r2SCAN run on trigonal HfTi₂C₃ [P-3m1] finished: resistivity ρ at 300 K = 13 μΩ·cm
PBEsol run on cubic CsK₂P [Fm-3m] finished: CBM effective mass = 0.17 m0
PBEsol run on tetragonal platinum(II) sulfide [P4₂/mmc], pressurized to 12 GPa finished: lattice parameter along the a axis = 3.337 Å, cell length c = 6.092 Å, calculated density = 11.12 g/cc, ⟨dNN⟩ = 2.259 Å, shortest bond length from Pt to its first coordination sphere = 2.259 Å, first-shell Pt bond distance (max.) = 2.259 Å [observed: PtS (P42/mmc) at ambient pressure: a = 3.47, c = 6.11 Å (X-ray powder diffraction); PtS (tetragonal, P42/mmc) at ambient pressure: density 10.25 g/cm³ (298 K)]
PBEsol run on hexagonal lanthanum oxysulfide, biaxial ε∥ = +1.5%, (0001) plane finished: lattice parameter along the a axis = 4.076 Å, cell length c = 6.781 Å, calculated density = 5.819 g/cc, ⟨dNN⟩ = 2.499 Å, shortest bond length from La to its first coordination sphere = 2.368 Å, first-shell La bond distance (max.) = 2.433 Å [observed: unstrained La2O2S (hexagonal, P-3m1): density 5.81 g/cm³; unstrained La2O2S (P-3m1): a = 4.049, c = 6.939 Å (diffraction)]
PBEsol run on trigonal GaAl₂P₂Sb [P3m1] finished: lattice parameter along the a axis = 4.016 Å, cell length c = 9.866 Å, calculated density = 3.705 g/cc, ⟨dNN⟩ = 2.406 Å, shortest bond length from P to its first coordination sphere = 2.352 Å, first-shell P bond distance (max.) = 2.426 Å
PBEsol run on In2PSb [P-4m2] (remark: without LO-TO splitting) finished: ω_max(Γ) = 276 cm⁻¹
PBEsol run on cubic ordered YAs₀.₇₅P₀.₂₅ [Pm-3m] finished: cell volume per atom = 23 Å³ per atom
PBEsol run on InAlN2 [R3m] finished: formation energy = -0.7 eV per atom